Simulation summary

According to r2SCAN, Ba2Ir2S5 in P2/c has a magnetic moment of 0.00 μB/atom.
At the r2SCAN level, CuZr2O5 in C2 shows a magnetic moment of 0.03 μB/atom.
At the r²SCAN+DMFT at 600 K with U = 7 eV level, Ti2O3 in C2/c (u: 7.0, double counting: following, bands: r2scan, kelvin: 600) shows a magnetic ions' share of the states at the poorer edge of the gap by DMFT, taken as 0 if there is no gap or a wide band sets it of 0.00 %.
As measured, ZrOS (P213) has a volume of 15.40 Å³/atom (diffraction). According to r2SCAN, ZrOS in Pnma has a volume of 14.8 Å³/atom.
At the r2SCAN level, Sc2Mn3Ni in R-3m shows a largest atomic moment of 3.35 μB, a magnetisation of 0.00 T, a size of the spin polarisation at Fermi level of 0.00 % and a lead of parallel spins over the best other order of -80 meV per magnetic atom.
According to r2SCAN, La5V14Al12 in P-4m2 has a formation energy of -0.18 eV/atom.
At the r²SCAN+rVV10 level, K2CuBi in Cmcm shows a formation energy of -0.29 eV/atom.
At the r2SCAN level, Ba3Sn3Bi4 in P2/m shows a formation energy of -0.67 eV/atom.
At the r2SCAN level, Ti3C in C2/m shows a calculated band gap of 0.00 eV.
According to PBEsol+DMFT at 600 K with a fixed double counting, paramagnetic, V3CrFe2 in P4/mmm (double counting: fixed, bands: pbesol, kelvin: 600) has a paramagnet's gap by DMFT of 0.0 eV, a mass enhancement by DMFT of 1.77, an electronic heat capacity coefficient γ by DMFT, per formula unit of 34.1 mJ/(mol K²), a paramagnet's largest lasting local moment along one axis by DMFT of 0.67 μB and a largest instantaneous local moment along one axis by DMFT of 1.96 μB.
At the r2SCAN level, Ti2MoMn in Fm-3m shows a magnetic moment of 0.00 μB/atom.
According to r2SCAN, Nb12B2N5 in Cm (no spin) has a volume of 13.1 Å³/atom.
At the r2SCAN level, Fe3B2 in P4/mbm shows a magnetic moment of 1.44 μB/atom.
According to r2SCAN, Zr2Mn3Ge in P6_3/mmc has a density of 6.92 g/cm³, an energy above competing phases of 63 meV/atom, a cohesive energy of 4.54 eV/atom and a states at Fermi level of 0.55 per eV per atom.
According to r2SCAN, Ba4CoS5 in P4/nmm has a largest atomic moment of 2.19 μB, a magnetisation of 0.00 T, a size of the spin polarisation at Fermi level of 0.00 % and a lead of parallel spins over the best other order of -127 meV per magnetic atom.
According to r2SCAN, the (041) surface of Co3B in Cmcm has a surface energy of 2.58 J/m2.
According to r2SCAN, TaPd2Ge3 in Pmc21 has a magnetic moment of 0.00 μB/atom.
According to r2SCAN, Ni3Pd4Zn in P4/mmm has a formation energy of -0.11 eV/atom.
At the r2SCAN level, La2HfO4 in Cm shows a density of 7.10 g/cm³, an energy above competing phases of 67 meV/atom and a cohesive energy of 7.07 eV/atom.
According to HSE06, Th7Hf3O20 in P1 has a calculated band gap of 6.37 eV.
At the r²SCAN+rVV10 level, Zn3O2(CO3) in C2 (no spin) shows a density of 5.18 g/cm³ and a cohesive energy of 4.54 eV/atom.
In the lab, ZnSiO3 (high-pressure P21/c clinopyroxene) shows a bulk modulus of 68 GPa (K0 of high-pressure phase). According to r2SCAN, ZnSiO3 in I-4m2 has a bulk modulus of 81 GPa.
According to r2SCAN, Sc7HfO4N4 in Cmmm has a density of 5.68 g/cm³, an energy above competing phases of 31 meV/atom, a cohesive energy of 6.79 eV/atom and a states at Fermi level of 0.29 per eV per atom.
At the r2SCAN level, Co2ZrO4 in I4_1/a shows a volume of 10.4 Å³/atom.
According to r2SCAN, the Mn2GaC(10-13) surface in P6_3/mmc has a surface energy of 1.58 J/m2.
At the r2SCAN level, CaNb2S6 in P1 shows a formation energy of -1.30 eV/atom.
According to r²SCAN+U+rVV10, NiW2O7 in Pa-3 has a formation energy of -1.88 eV/atom.
At the r²SCAN+U+rVV10 level, NaNi3O6 in I4_1/amd shows a formation energy of -0.93 eV/atom.
At the r²SCAN+rVV10 level, Au2VSb in I4/mcm shows a volume of 19.2 Å³/atom.
At the the RPA on the volume (on r²SCAN's orbitals) level, Ir2MnSn in P4/mmm shows a volume by the RPA of 15.51 Å³ per atom.
At the HSE06 level, SrNi6Al6TiO18 in R-3 shows a calculated band gap of 3.72 eV.
According to r²SCAN+U+rVV10, (H3O)Fe2O(AsF6)4F in Pmc2_1 has a density of 3.57 g/cm³ and an energy above competing phases of 23 meV/atom.